First-principles data

crystal	space group	system	method	remark	result	experiment
LaAuCuGa<sub>2</sub>	P4/nmm	biaxially strained by +1% in the (001) plane, cell otherwise fixed	DFT (PBEsol)	doubtful	energy difference ΔE with respect to the unstrained lattice 2.450 meV atom⁻¹	-
TlFeCl<sub>6</sub>	R-3	magnetic ordering: 120° spiral	HSE06 hybrid DFT	-	magnetic moment 0.00 μ_B/atom	-
Hf2Pt2S3Se5	P3m1	+2% uniaxial strain along [1-100]	r2SCANh	-	calculated energy band gap 1.02 eV	-
Nb5Au3	P4/mmm	-	r2SCAN meta-GGA	-	volume per atom 17.6 A^3/atom	-
MgTaPtAu	I-4m2	-	PET-OMat-S (machine-learned potential)	-	polycrystalline shear modulus in the Voigt-Reuss-Hill approximation 50.61 GPa; E<sub>VRH</sub> 133.7 GPa; highest Γ-point phonon frequency of the simulation cell 330.6 cm-1; ΔE vs. P4mm order 7.565 meV atom⁻¹; isotropic Poisson ratio (VRH) 0.321; polycrystalline longitudinal elastic wave velocity v<sub>l</sub> 3.627 km/s	-
Ti<sub>2</sub>Fe<sub>2</sub>Rh<sub>2</sub>AlGa	P-4m2	-	r2SCAN meta-GGA	-	ρ 8.127 g cm⁻³; average nearest-neighbour interatomic distance 2.563 angstrom; a-axis length 4.192 angstrom; lattice parameter c 5.930 angstrom; avg. NN distance at the Rh site (8 neighbors) 2.567 angstrom	-
Ca<sub>2</sub>CuGe<sub>2</sub>	C2/m	uniaxial [100] strain of -0.5%	r2SCAN meta-GGA	-	a-axis length 10.52 angstrom; b-axis lattice constant 4.357 angstrom; lattice parameter c 10.54 angstrom; ρ 4.527 g cm⁻³; average nearest-neighbour interatomic distance 2.734 angstrom; smallest first-neighbour distance of germanium 2.504 angstrom	-
rhombohedral Ge4SSeTe2	R3m	R3m order with 40% unlike pairs	r2SCAN meta-GGA	-	ΔE relative to the R3m ordered structure (20% unlike pairs) -2.291 meV atom⁻¹	-
TaIrCuAl5	P3m1	-	rev-vdW-DF2	-	DOS near E<sub>F</sub> (about ±0.2 eV) 0.432 states/eV per atom	-
Mg<sub>4</sub>Ta<sub>4</sub>FeRu<sub>3</sub>Ni<sub>4</sub>	P-43m	-	PET-OMat-S (machine-learned potential)	-	lowest zone-centre optic mode frequency (negative when imaginary) 97.48 cm-1	-
Mg<sub>2</sub>SSe	P3m1	-	SevenNet-l3i5 (machine-learned potential)	-	volume per atom 25.0 A^3/atom	-
CH<sub>7</sub>N<sub>7</sub>O<sub>4</sub>	Pc	under biaxial strain of +2.4% in the (001) plane	rVV10	-	calculated E<sub>g</sub>^dir 2.263 eV	-
C2MgN2Se2	P21/c	-	HSE12s	-	calculated energy band gap 4.04 eV	-
Zr<sub>3</sub>Co<sub>3</sub>Zn<sub>2</sub>Hg	Amm2	Amm2 configuration, 33% heteroatomic pairs	DFT (PBEsol)	-	volume per atom 15.5 A^3/atom	-
Mn3CuAl4	Pmmm	-1.2% biaxial strain in the (001) plane	r2SCAN meta-GGA	-	magnetic moment 0.91 μ_B/atom	-
Sc<sub>4</sub>AgGa<sub>2</sub>In	R-3m	at a pressure of 4 GPa	MACE-MPA-0 (machine-learned potential)	-	volume per atom 19.3 A^3/atom	-
Co<sub>3</sub>Cu<sub>5</sub>	Pmm2	-	SevenNet-0 (machine-learned potential)	without LO-TO splitting	highest Γ-point phonon frequency 229 cm-1	-
beta-Be<sub>3</sub>N<sub>2</sub>	-	-	HSE06 hybrid DFT	-	volume per atom 6.7 A^3/atom	Be3N2 (Ia-3): volume = 6.75 Å³/atom (diffraction)
Zn3Mg3Se5Te	C2/m	-	HSE06 hybrid DFT	-	calculated E<sub>g</sub>^dir 0.544 eV	-
Au<sub>4</sub>B	R-3m	-	PBEsol+SOC	-	calculated energy band gap 0.00 eV	-
SrSO	Imm2	-	r2SCAN+D3(BJ)-ATM	-	volume per atom 20.8 A^3/atom	-
C<sub>2</sub>H<sub>6</sub>Zn	P2<sub>1</sub>/c	at a pressure of 4 GPa	G0W0+BSE	-	E<sub>b</sub> (lowest direct exciton) 0.903 eV; RI at 589 nm (incl. excitons) 1.944	-
GeTi<sub>4</sub>C<sub>4</sub>Sn	I-4	-	MACE-MPA-0 (machine-learned potential)	without LO-TO splitting	highest Γ-point phonon frequency 540 cm-1	-
C<sub>2</sub>H<sub>6</sub>N<sub>4</sub>Se<sub>2</sub>	P2<sub>1</sub>/c	at a pressure of 1.5 GPa	HSE06+D3	-	calculated energy band gap 2.04 eV	-
delafossite ScCuO<sub>2</sub>	R-3m	under biaxial strain of +3% in the (11-20) plane	r2SCAN meta-GGA	-	volume per atom 13.3 A^3/atom	unstrained ScCuO2 (R-3m): volume = 12.75 Å³/atom (diffraction)
zinc-blende BeS	F-43m	+2% biaxial strain in the (001) plane, other dimensions held	r2SCAN meta-GGA	-	calculated E<sub>g</sub>^dir 6.139 eV	-
NbMoO<sub>5</sub>	Pmma	-	PET-MAD-S 1.6 (machine-learned potential)	-	volume per atom 12.4 A^3/atom	-
InGaB<sub>2</sub>As<sub>4</sub>	P1	under biaxial strain of +1.5% in the (001) plane	HSE06 hybrid DFT	-	calculated energy band gap 0.77 eV	-
SiC<sub>2</sub>N<sub>4</sub>	Pn-3m	-	DSH	doubtful: the step to a band edge, which was taken from another method's bands, may not hold here	calculated E<sub>g</sub>^dir 7.412 eV	-
Bi2GeO5	Cmc21	-	DFT (PBEsol)	-	direction-averaged hole mass m<sub>h</sub> (harmonic mean) 1.472 m₀	-
CdMnO<sub>3</sub>	I4/mcm	-	DFT (PBEsol)	not the ground state	DOS near E<sub>F</sub> (about ±0.2 eV) 0.078 states/eV per atom; spin polarisation near the Fermi level 98.43 %; largest on-site spin moment 2.664 μB	-
alpha-KrF<sub>2</sub>	I4/mmm	at a pressure of 1 GPa	GLLB-SC	-	calculated E<sub>g</sub>^dir 5.821 eV	-